Computed values

When Pb (Fm-3m) is measured, the band gap is 0 eV (a metal, no gap). With r2SCAN meta-GGA, we obtain for hcp Pb (P63/mmc) a calculated band gap of 0.0 eV.

With rev-vdW-DF2, we obtain for the neutral Sb vacancy (next to 3 Se and 3 Te) in GeSb2Se2Te2 (R3m) (28-atom supercell) a mean outward shift of the defect site's first shell of neighbours of -0.027 Å and a largest shift of a host atom of 0.288 Å.

With DFT (PBEsol), we obtain for a neutral Se vacancy in a sheet of Sb2SSeTe (35-atom cell, from the pure elements) a formation energy of 1.8 eV.

With HSE06 hybrid DFT, we obtain for the (100) facet of Ga3Al2AsSb4 (Imm2) (8.6 Å thick) an ionization potential of 5.1 eV.